DFT results

1. L10 AuCu (P4/mmm): r2SCAN meta-GGA volume 14.6 Å³/atom [experiment: volume = 14.39 Å³/atom (diffraction)]
2. cubic manganese zinc iron oxide MnZnFe4O8 (F-43m): r2SCAN meta-GGA spin polarisation near the Fermi level 40.00 %, largest spin moment on one atom 4.212 μB
3. monoclinic HCuTlSeO5 (P21/m), Pb_Tl defect, 1 of 4 replaced: rVV10 (remark: not the ground state; doubtful) net spin moment of the cell 3 μB, largest spin moment on one atom 0.575 μB
4. rhombohedral intermetallic CoAgCu2 (R3m), (11-20) face, 3.9 Å thin film: HSE06 hybrid DFT calculated band gap 0.00 eV
5. VAu3 (Pmmn), Nb substituting for V, 1 in 8: DFT (PBEsol) substitution energy -0.38 eV
6. rhombohedral La3Au3AsP2H3 (R3): PET-OMat-S+D3(BJ) (machine-learned potential) bulk modulus 89 GPa
7. cubic copper germanide Cu7Ge (Fm-3m), neutral Ge_Cu defect (next to 12 Cu), simulation box of 32 atoms: r2SCAN+SOC density of states within about 0.4 eV of the Fermi level 0.293 states/eV per atom
8. triclinic Ta2WCN2 (P1), neutral Vac_Ta defect (6-fold site), 36-site supercell, all Δμ = 0 relative to the elemental phases: PET-MAD-S 1.6 (machine-learned potential) formation energy 3.43 eV
9. trigonal tin mercury sulfide SnHgS2 (P-3m1), (11-20) face, 7.3 Å thin film: TM ionization potential 5.00 eV
10. trigonal CdZn2STe2 (P3m1), (11-20) face, 8.5 Å thin film: PBEsol+D3(BJ) calculated band gap 1.79 eV
11. monoclinic ordered Mg0.25Zn0.75S0.5Te0.5 (Cm): SevenNet-l3i5 (machine-learned potential) volume 25.8 Å³/atom
12. tetragonal intermetallic RuSn2 (I4/mcm), Ti_Sn defect, 1 of 16 replaced: r2SCAN meta-GGA substitution energy -0.65 eV